| Formula | Symmetry | Case | Theory | Remark | Theoretical lowest direct bandgap [eV] | measured |
|---|---|---|---|---|---|---|
| orthorhombic silver copper sulfide AgCuS | Cmcm | - | HSE06 | doubtful: the step to a band edge, which was taken from another method's bands, may not hold here | 1.031 | AgCuS (room-temperature orthorhombic (beta), Cmc21): band gap = 1.25 eV (powder, 300 K, diffuse reflectance) |
| rhombohedral lithium silver tantalum oxide LiAgTa₂O₆ | R3 | (0001)-plane biaxial strain: -1.5% | PBEsol | - | 2.132 | - |
| HfZr2TiO8 | Pm | - | HSE03 | - | 4.836 | - |
| GeTi2O6 | C222 | - | PBE+U | - | 4.107 | - |
| PbSO4 | Pmn21 | - | PBEsol | - | 4.158 | - |
| rhombohedral C₅Si₃Zr₂ | R3m | - | r2SCAN | - | 0.532 | - |
| Bi2TeSe | P3m1 | - | GW (G0W0@PBE) | doubtful: the step to a band edge, which was taken from another method's bands, may not hold here | 0.425 | - |
| hexagonal tungsten molybdenum selenide WMoSe₄ | P6̄m2 | +1.6% biaxial strain in (0001), no Poisson relaxation | PBE0@PBE | - | 2.471 | unstrained WMoSe4 (alloy, P63/mmc): smallest direct gap = 1.6 eV (80 K, reflectance) |
| hexagonal MoS₂Se₂W | P6̄m2 | - | PBE | - | 0.686 | MoS2Se2W (alloy, P63/mmc): optical gap = 1.74 eV (nanostructure, UV-Vis absorbance) |
| trigonal gold copper iodide AuCu₅I₆ | P3m1 | +2% biaxial strain in (112̄0), no Poisson relaxation | GFN1-xTB (tight binding) | - | 1.826 | - |
| calcite-type BGaO₃ | R3̄c | -1% [11̄00] uniaxial strain | HSE06@PBE | - | 6.084 | - |
| SiGe | P3m1 | +2% uniaxial strain along [0001] | GW (G0W0@PBE) | - | 1.477 | - |
| cubic tungsten oxide WO₃ | Pm3̄m | +3% strain along [111], no Poisson relaxation | PBE0@PBE | - | 3.630 | unstrained WO3 (P21/c): smallest direct gap = 3.5 eV (direct optical gap, photoelectrochemical) |
| tetragonal potassium mercury oxide K₂HgO₂ | I4/mmm | -1% [110] uniaxial strain | HSE06@PBE | - | 3.787 | - |
| tetragonal titanium oxide TiO₂ | P4₂/nmc | in the unit cell of HfO₂ | HSE06 | - | 3.606 | unstrained TiO2 (anatase, I41/amd): smallest direct gap = 3.5 eV |
| SnSiC2 | R3m | - | GLLB-SC | - | 2.917 | - |